PBE+D3(BJ) predicts that BiBaSe2Br [I4mm] has a lowest optical phonon at the zone centre (negative if imaginary) of 17.80 cm⁻¹.
PET-OMAD-S (machine-learned potential) gives AgCs2SbI6 [P4/mmm] (remark: without LO-TO splitting) a top optical phonon of 118 cm⁻¹.
PBE predicts that BaCdOSe [Cmcm] (on the lattice of BaCoOSe) has a mean distance to the nearest neighbour of 2.425 Å and a mean distance from the Cd site to its 2 nearest neighbours of 2.183 Å.
WC gives intermetallic Ag2PdSn [P3m1] (remark: doubtful: it includes the strain energy of another functional's geometry) an energy of formation of 0.0 eV per atom.
PET-OMat-S+D3(BJ) (machine-learned potential) predicts that MnCs4As2Cl12 [R-3m] has a lowest optical phonon at the zone centre (negative if imaginary) of 36.46 cm⁻¹.
PET-OMat-S (machine-learned potential) predicts that TaInN2O [C2/m] (12 GPa) has a volume of 12 Å³ per atom.
PBEsol+D3 gives trigonal Te a bulk modulus of 49 GPa. In the lab, it shows a bulk modulus of 19 GPa.
PBE predicts that cubic ZrBaO3 has an energy of formation of -3.3 eV per atom. In experiments on ZrBaO3 (Pm-3m), the formation enthalpy is -1780 kJ/mol (298 K, Barin's thermochemical tables).